Simulation summary

Li$_2$Mn$_3$AlO$_8$ [C2/m, No. 12] | r2SCAN+U (remark: the magnetic order is undecided) | maximum local moment m$_{max}$: 3.37 Bohr magnetons | μ_0M_s: 0.00 T | energy change from FM to the most stable non-FM ordering: -1 meV per magnetic atom
Rb2OsO4 [P-62m] | r2SCAN meta-GGA | maximum local moment m$_{max}$: 0.62 Bohr magnetons | μ_0M_s: 0.00 T | energy change from FM to the most stable non-FM ordering: -189.3 meV per magnetic atom
TlPdSb$_2$O$_8$ [P$\bar{1}$, No. 2] | r2SCAN meta-GGA | maximum local moment m$_{max}$: 0.56 Bohr magnetons | μ_0M_s: 0.00 T | energy change from FM to the most stable non-FM ordering: -24 meV per magnetic atom
cubic perovskite BaFeO$_3$ | r2SCAN+rVV10 | maximum local moment m$_{max}$: 3.28 Bohr magnetons | μ_0M_s: 0.77 T | magnitude of the spin polarisation P at the Fermi energy: 94 % | energy change from FM to the most stable non-FM ordering: 13 meV per magnetic atom [observed: saturation moment per atom = 0.7 μB (cubic perovskite, powder, in a saturating field, magnetisation)]
Ba$_3$MnFe$_2$O$_9$ [P$\bar{3}$m1, No. 164] | r2SCAN meta-GGA (remark: the magnetic order is undecided) | maximum local moment m$_{max}$: 3.83 Bohr magnetons | μ_0M_s: 0.38 T | magnitude of the spin polarisation P at the Fermi energy: 44 % | energy change from FM to the most stable non-FM ordering: -33 meV per magnetic atom
VCoNi$_5$ [Cm, No. 8] | r2SCAN meta-GGA (remark: the magnetic order is undecided) | maximum local moment m$_{max}$: 2.00 Bohr magnetons | μ_0M_s: 0.59 T | magnitude of the spin polarisation P at the Fermi energy: 22 % | energy change from FM to the most stable non-FM ordering: 5 meV per magnetic atom
TiCoBe2 [I4/mmm] | r2SCAN meta-GGA | maximum local moment m$_{max}$: 1.06 Bohr magnetons | μ_0M_s: 0.00 T | magnitude of the spin polarisation P at the Fermi energy: 0.0 % | energy change from FM to the most stable non-FM ordering: -37 meV per magnetic atom
Eu3(PO4)2 [R-3m] | DFT (PBE) | maximum local moment m$_{max}$: 7.15 Bohr magnetons | μ_0M_s: 0.62 T | magnitude of the spin polarisation P at the Fermi energy: 87 % | energy change from FM to the most stable non-FM ordering: 0.0 meV per magnetic atom
MnIr$_2$ [Pnma, No. 62] | r2SCAN meta-GGA | maximum local moment m$_{max}$: 3.39 Bohr magnetons | μ_0M_s: 0.00 T | magnitude of the spin polarisation P at the Fermi energy: 0.0 % | energy change from FM to the most stable non-FM ordering: -270 meV per magnetic atom
Mn$_{16}$O$_{31}$ [Fmm2, No. 42] | r2SCAN+U (remark: the magnetic order is undecided) | maximum local moment m$_{max}$: 3.14 Bohr magnetons | μ_0M_s: 0.05 T | energy change from FM to the most stable non-FM ordering: -15 meV per magnetic atom
RbCuFeF$_7$ [P2$_1$, No. 4] | r2SCAN+U | maximum local moment m$_{max}$: 3.97 Bohr magnetons | μ_0M_s: 0.25 T | energy change from FM to the most stable non-FM ordering: 2 meV per magnetic atom
L21 Co$_2$MnSn | r2SCAN meta-GGA | maximum local moment m$_{max}$: 3.40 Bohr magnetons | μ_0M_s: 1.15 T | magnitude of the spin polarisation P at the Fermi energy: 29 % | energy change from FM to the most stable non-FM ordering: 103 meV per magnetic atom [observed: ordered moment = 3.6 μB (L2_1, for Mn); Co2MnSn (Fm-3m): saturation magnetisation = 0.993 T (298 K, effective magnetisation, includes small anisotropy contribution; 100 nm film, ferromagnetic resonance)]
Fe5Si3 [R-3m] | r2SCAN meta-GGA | maximum local moment m$_{max}$: 2.87 Bohr magnetons | μ_0M_s: 0.00 T | magnitude of the spin polarisation P at the Fermi energy: 0.0 % | energy change from FM to the most stable non-FM ordering: -21 meV per magnetic atom [observed: Fe5Si3 (Mn5Si3 type, P63/mcm): ordered moment = 1.55 μB (for Fe, other of two inequivalent Fe sites); Fe5Si3 (P63/mcm): saturation magnetisation = 0.75 T]
Ca$_2$TiF$_6$ [P$\bar{3}$m1, No. 164] | r2SCAN meta-GGA | maximum local moment m$_{max}$: 1.44 Bohr magnetons | μ_0M_s: 0.00 T | energy change from FM to the most stable non-FM ordering: -4 meV per magnetic atom
ZrFe$_6$Al$_6$ [Immm, No. 71] | r2SCAN meta-GGA | maximum local moment m$_{max}$: 2.24 Bohr magnetons | μ_0M_s: 0.79 T | magnitude of the spin polarisation P at the Fermi energy: 10 %
Ruddlesden–Popper KEuTiO$_4$ [P4/nmm, No. 129] | r2SCAN meta-GGA | maximum local moment m$_{max}$: 5.97 Bohr magnetons | μ_0M_s: 0.73 T